DFT results

As measured, PdTe2 (P-3m1) has a volume of 23.90 Å³/atom (113 K, diffraction).
Task: estimate the r2SCAN result for PdTe2 [Pa-3].
Answer: volume per atom 24.7 Å^3/atom

Task: estimate the r²SCAN+D4 result for P4S10 [Cc, monoclinic].
Answer: bulk modulus B 5 GPa

Task: estimate the r2SCAN result for ReCaO3 [Pnma, orthorhombic].
Answer: magnetic moment per atom 0.00 μB per atom

Q: What does r2SCAN give for the (11-24) surface of niccolite (NiAs) (non-spin-polarized)?
A: The specific surface energy is 1.03 J m⁻².

Q: What does HSE06, with r²SCAN's spin-orbit correction give for GaSc2Sr2BaLiAs2O5 [Cmme, orthorhombic]?
A: The computed absorber band gap in the cell is 1.89 eV.

Q: What does r2SCAN give for the (102) surface of Fe2CoNi [P4/mmm]?
A: The E_vac − E_F is 4.78 eV.

Task: estimate the r2SCAN result for Ga2SiO3 [Pnma, orthorhombic].
Answer: formation energy from the elements -1.99 eV/atom

Experiment gives ZnSnP2 (I-42d) a band gap of 1.66 eV (298 K, direct).
Q: What does r²SCAN+rVV10 give for ZnSnP2 [P-4m2]?
A: The computed smallest valence-to-conduction band separation at the same k-point is 0.95 eV.

Task: estimate the PBEsol result for Al12V3Ta [P42/mnm, tetragonal].
Answer: magnetic moment per atom 0.00 μB per atom

Task: estimate the r²SCAN+rVV10 result for GaZnPO [Pca21, orthorhombic].
Answer: calculated density 4.47 g/cm^3, energy above the lowest-energy combination of other phases 114 meV per atom and cohesive energy 3.78 eV/atom

Q: What does r2SCAN give for Mo4VTiZr2N3 [P4/mmm, tetragonal]?
A: The formation energy from the elements is -1.04 eV/atom.

Experiment gives Al2MgO4 (Fd-3m) a cohesive energy of 6.101 eV per atom. Experiment gives Al2MgO4 (spinel, Fd-3m) a density of 3.582 g/cm³ (299 K, X-ray cell volume).
Q: What does r2SCAN give for Al2MgO4 [R-3m, rhombohedral]?
A: The calculated density is 3.26 g/cm^3, the energy above the lowest-energy combination of other phases is 169 meV per atom and the cohesive energy is 5.98 eV/atom.

Task: estimate the r2SCAN result for MgTaN2 [Pnma] (no spin).
Answer: formation energy from the elements -1.34 eV/atom

Task: estimate the r2SCAN result for Bi3Th4PaO15 [R3m].
Answer: bulk modulus B 131 GPa

Task: estimate the r²SCAN+U, by a search for non-collinear orders result for CaCu3HfTc3O12 [P1].
Answer: net magnetic moment (non-collinear calculation) 0.00 μB per formula unit

Task: estimate the r2SCAN result for CdScCeH7 [C2/m, monoclinic] (remark: the magnetic order is undecided).
Answer: max. atomic moment 0.72 Bohr magnetons, magnetisation μ_0M 0.10 T and absolute value of the spin polarization at E_F 91 %

Q: What does r2SCAN give for Ca2UO5 [P21/c]?
A: The magnetic moment per atom is 0.00 μB per atom.

Task: estimate the r2SCAN result for tetragonal Ru2Si3 [P-4c2] (no spin).
Answer: formation energy from the elements -0.60 eV/atom

Q: What does r2SCAN give for CrMn3Te6 [P-31c, trigonal]?
A: The volume per atom is 26.3 Å^3/atom.

Q: What does r²SCAN+rVV10 give for Pd2CuRb2S4 [C2/m, monoclinic]?
A: The volume per atom is 23.7 Å^3/atom.

Task: estimate the r²SCAN+rVV10 result for Hf2Si3Bi2 [P21/m].
Answer: calculated density 9.13 g/cm^3, energy above the lowest-energy combination of other phases 272 meV per atom, cohesive energy 4.94 eV/atom and N(E_F) 0.42 per eV per atom

Q: What does PBEsol give for RuCo2Mg3(0001) surface [P-3m1, trigonal]?
A: The specific surface energy is 1.02 J m⁻².

Task: estimate the diffusion Monte Carlo on cohesion (with LDA's fixed nodes, against r²SCAN+rVV10) result for Li5NaS3 [Imm2, orthorhombic].
Answer: ΔE_coh (DMC − DFT) -0.03 eV/atom

Q: What does r2SCAN give for PrZn3MnN4 [P1] (remark: 4f moments left out)?
A: The max. atomic moment is 3.57 Bohr magnetons, the magnetisation μ_0M is 0.00 T and the energy change from FM to the most stable non-FM ordering is -95.6 meV per magnetic atom.

Task: estimate the r2SCAN result for Ni4NaO8 [C2/m, monoclinic].
Answer: calculated density 5.18 g/cm^3, energy above the lowest-energy combination of other phases 33 meV per atom, cohesive energy 4.34 eV/atom and N(E_F) 0.35 per eV per atom

Q: What does r2SCAN give for CdGeAs2 [P-4m2, tetragonal]?
A: The volume per atom is 25.4 Å^3/atom.

Q: What does r2SCAN give for AgSbS2 [P21/c, monoclinic]?
A: The bulk modulus B is 27 GPa.

Task: estimate the r²SCAN+rVV10 result for ReYNSeF2 [P1, triclinic].
Answer: volume per atom 16.3 Å^3/atom

Task: estimate the r²SCAN+rVV10 result for Zn2SnO6C [P21/m, monoclinic].
Answer: formation energy from the elements -1.67 eV/atom

Q: What does r2SCAN give for Cr4NbC2N [R-3m, rhombohedral]?
A: The computed energy band gap is 0.00 eV.

In the lab, CaF2 (Fm-3m) shows a band gap of 12.2 eV.
Q: What does r2SCAN give for CaF2 [I4/mmm, tetragonal]?
A: The computed energy band gap is 5.67 eV.

Q: What does r2SCAN give for AlGaPt [R-3m, rhombohedral]?
A: The formation energy from the elements is -0.80 eV/atom.